{"compound": "(310)-oriented N2Ti5 surface", "space_group": "C2/c", "method": "r²SCAN", "work function [eV]": 3.66}
{"compound": "(110)-oriented cubic perovskite barium bismuthate surface", "method": "r²SCAN", "work function [eV]": 4.56}
{"compound": "(103)-oriented FeGaMn surface", "space_group": "Pnma", "method": "r²SCAN", "work function [eV]": 4.36}
{"compound": "(001)-oriented Os2PrSi2 surface", "space_group": "I4/mmm", "method": "r²SCAN", "work function [eV]": 2.13}
{"compound": "(121)-oriented BaMg5Zn2 surface", "space_group": "Immm", "method": "r²SCAN", "work function [eV]": 3.38}
{"compound": "Sc2AlSi2", "space_group": "P4/mbm", "system": "(211) surface", "method": "r²SCAN", "work function [eV]": 4.13}
{"compound": "Fe8Co2Ga", "space_group": "C2/m", "system": "(100) surface", "method": "r²SCAN", "work function [eV]": 4.40}
{"compound": "Co2FeGa", "space_group": "Fm-3m", "system": "(110) surface", "method": "r²SCAN", "work function [eV]": 4.69}
{"compound": "(331)-oriented D03 triiron silicide surface", "method": "r²SCAN", "work function [eV]": 4.34}
{"compound": "ZrGa", "space_group": "I41/amd", "system": "(001) surface", "method": "r²SCAN", "work function [eV]": 3.15}
{"compound": "(10-12)-oriented Pb3Y5 surface", "space_group": "P6_3/mcm", "method": "r²SCAN", "work function [eV]": 3.62}
{"compound": "(121)-oriented CaZn2 surface", "space_group": "Imma", "method": "r²SCAN", "work function [eV]": 3.34}
{"compound": "Y5Si3", "space_group": "P63/mcm", "system": "(11-22) surface", "method": "r²SCAN", "work function [eV]": 3.21, "measured": "Y5Si3 (P63/mcm): work function = 3.5 eV"}
{"compound": "(101)-oriented bismuth copper oxytelluride surface", "space_group": "P4/nmm", "method": "r²SCAN+rVV10", "work function [eV]": 3.62}
{"compound": "(201)-oriented Hf2N2Ti surface", "space_group": "C2/m", "method": "r²SCAN", "work function [eV]": 2.80}
{"compound": "(100)-oriented EuOsSi2 surface", "space_group": "P2_1/m", "method": "r²SCAN", "work function [eV]": 2.73}
{"compound": "(111)-oriented CoSi2Y surface", "space_group": "Cmcm", "system": "spin-restricted", "method": "r²SCAN", "work function [eV]": 4.24}
{"compound": "HfCuGe2", "space_group": "P4/nmm", "system": "(103) surface", "method": "r²SCAN", "work function [eV]": 4.50}
{"compound": "(20-25)-oriented BaPb6Sr surface", "space_group": "R-3m", "method": "r²SCAN", "work function [eV]": 3.17}
{"compound": "(110)-oriented D03-ordered triiron aluminide surface", "method": "r²SCAN", "work function [eV]": 4.75}
{"compound": "(11-22)-oriented C14 Be2V surface", "method": "r²SCAN", "work function [eV]": 4.37}
{"compound": "(10-11)-oriented Ge3Ti3V2 surface", "space_group": "P6_3/mcm", "method": "PBEsol", "work function [eV]": 3.78}
{"compound": "PrRh2Ge2", "space_group": "I4/mmm", "system": "(105) surface", "method": "r²SCAN", "work function [eV]": 3.81}
{"compound": "(116)-oriented H2InPr2 surface", "space_group": "I4/mmm", "method": "r²SCAN", "work function [eV]": 2.89}